DFT results

Compound; Symmetry; expt.; Method; Remark; Result
Mo2Ni3Ge (molybdenum nickel germanide); No. 194; -; DFT (r2SCAN); the magnetic order is undecided; "largest atomic moment 0.48 μB; magnetisation 0.00 T; size of the spin polarisation at Fermi level 0.00 %; lead of parallel spins over the best other order -2 meV per magnetic atom"
Ni2H (nickel hydride); No. 60; -; DFT (r2SCAN); the magnetic order is undecided; "largest atomic moment 0.39 μB; magnetisation 0.37 T; size of the spin polarisation at Fermi level 70 %; lead of parallel spins over the best other order 0.0 meV per magnetic atom"
Li-Sc-Mg-Zn compound LiScMg7Zn; No. 129; -; DFT (r2SCAN); the magnetic order is undecided; "largest atomic moment 0.35 μB; magnetisation 0.04 T; size of the spin polarisation at Fermi level 2 %; lead of parallel spins over the best other order 0.0 meV per magnetic atom"
CoNi2Si3 (cobalt nickel silicide); No. 65; -; DFT (r2SCAN); the magnetic order is undecided; "largest atomic moment 0.16 μB; magnetisation 0.05 T; size of the spin polarisation at Fermi level 13 %; lead of parallel spins over the best other order 0.0 meV per magnetic atom"
CuMnS2; I-42d; -; DFT (r2SCAN); -; "largest atomic moment 3.89 μB; magnetisation 0.62 T; size of the spin polarisation at Fermi level 100 %; lead of parallel spins over the best other order 74 meV per magnetic atom"
Gd2MgSiO6; No. 14; -; DFT (r2SCAN); -; "largest atomic moment 6.86 μB; magnetisation 0.00 T; lead of parallel spins over the best other order -2 meV per magnetic atom"
Mn7Ge3O20; Cm; -; DFT (r2SCAN); the magnetic order is undecided; "largest atomic moment 2.54 μB; magnetisation 0.10 T; lead of parallel spins over the best other order -18 meV per magnetic atom"
ZnV2O4; Fd-3m; ordered moment = 0.8 μB (for V); DFT (r2SCAN); the magnetic order is undecided; "largest atomic moment 1.44 μB; magnetisation 0.00 T"
gamma-nickel; -; ordered moment = 0.62 μB (for Ni, neutron scattering), saturation magnetisation = 0.6 T (wrought); DFT (r2SCAN); -; "largest atomic moment 0.81 μB; magnetisation 0.82 T; size of the spin polarisation at Fermi level 76 %"
TaMnB (tantalum manganese boride); No. 62; -; DFT (r2SCAN); -; "largest atomic moment 1.90 μB; magnetisation 0.00 T; size of the spin polarisation at Fermi level 0.00 %; lead of parallel spins over the best other order -5 meV per magnetic atom"
KSr3Ir2Ta2O12; No. 201; -; DFT (r2SCAN); -; "largest atomic moment 0.23 μB; magnetisation 0.05 T; size of the spin polarisation at Fermi level 77 %; lead of parallel spins over the best other order 9 meV per magnetic atom"
Sr5MgP2F; I4/mcm; -; DFT (r2SCAN); -; "largest atomic moment 0.53 μB; magnetisation 0.00 T; lead of parallel spins over the best other order -146.7 meV per magnetic atom"